formula; symmetry; system; functional; remark; result; lab value
zinc-blende NbN; F-43m; -; revPBE; doubtful: it includes the strain energy of another functional's geometry; E − E_rocksalt 220.9 meV per atom; -
Br1 I1 Nb1 O1; -; freestanding sheet; DFT (PBE); doubtful; theoretical band gap 0.9 eV; -
Al2 N4 Zn1 Zr1; Pm, monoclinic; under 6 GPa; HSE06@PBE; -; theoretical lowest direct bandgap 3.969 eV; -
Ba1 Bi2 Sn2; P-3m1, trigonal; -; DFT (PBE); doubtful; electronic DOS in a window of about ±0.2 eV centered on the Fermi energy 0.504 states/eV per atom; -
AlN; P-6m2; -; DFT-LDA; without LO-TO splitting; highest-frequency Γ mode without LO–TO splitting 864 cm⁻¹; AlN (F-43m): highest zone-centre phonon = 646 cm⁻¹ (film, infrared spectroscopic ellipsometry)
As2 Mg1 Sn1; R3m, rhombohedral; [0001] axis strained uniaxially by +3%; DFT (PBE); -; "lattice parameter along the a axis 4.318 Å; unit cell dimension c 21.70 Å; mass density 4.164 g/cm3; average nearest-neighbor distance ⟨dNN⟩ 2.621 Å; shortest center-to-vertex distance in the Sn coordination polyhedron 2.586 Å; largest Sn–ligand distance in the first coordination shell 2.758 Å"; -
TaSe2; -; sheet; DFT (PBEsol); without LO-TO splitting; highest-frequency Γ mode without LO–TO splitting 268 cm⁻¹; -
Mo1 O6 Te1; Amm2, orthorhombic; -; revTPSS; doubtful: it includes the strain energy of another functional's geometry; heat of formation -1.1 eV/atom; -
wolframite-type scandium tantalate; -; (100) in-plane biaxial strain of +0.8%; vdW-DF-cx; -; theoretical band gap 4.1 eV; -
tetrataenite (NiFe); -; -; DFT (PBE); -; "electronic DOS in a window of about ±0.2 eV centered on the Fermi energy 0.637 states/eV per atom; ⟨vF⟩ 4.637 10⁵ m/s; degree of spin polarisation around EF -46.50 %; largest on-site spin moment 2.658 Bohr magnetons"; Fe0.5Ni0.5 (alloy, Fm-3m): ordered moment = 2.54 μB (single crystal, for Fe, 300 K, disordered, neutron scattering)
O5 Se1 Sn6; Amm2, orthorhombic; -; HSE06@PBE; -; theoretical band gap 0.7 eV; -
Cu1 Zr2; C2/m, monoclinic; (010) in-plane biaxial strain of -3.6%; EAM (force field); doubtful: it relaxed to a cell whose proportions differ from the given one's by over 8%; "E_strain 15.48 meV per atom; average in-plane normal stress (+ tensile, − compressive) -2.940 GPa"; -
BaSrTi2O6 (BST50); Amm2, orthorhombic; under 8 GPa; PET-OMAD-S (machine-learned potential); -; V/N 12 Å3/atom; -
Nb2 S7 Sr3; C2/m, monoclinic; under 0.5 GPa; PET-MAD-S 1.6 (machine-learned potential); -; V/N 24 Å3/atom; -
trigonal GST-147; -; -; r²SCAN+rVV10; without LO-TO splitting; highest-frequency Γ mode without LO–TO splitting 175 cm⁻¹; -
As2 Cd1 Zn2; P-42m, tetragonal; -; PBE+D3(BJ); doubtful; electronic DOS in a window of about ±0.2 eV centered on the Fermi energy 0.158 states/eV per atom; -